| formula | symmetry | system | functional | result | lab value |
|---|---|---|---|---|---|
| Cu2O | Pn-3m | +3% uniaxial strain along [110] | PET-OMat-S (machine-learned potential) | volume 13.0 Å³/atom | unstrained Cu2O (Pn-3m): volume = 12.96 Å³/atom (diffraction) |
| CoFeO3 | R3c | on the lattice of TiFeO3 | rVV10 | theoretical band gap 0.35 eV | - |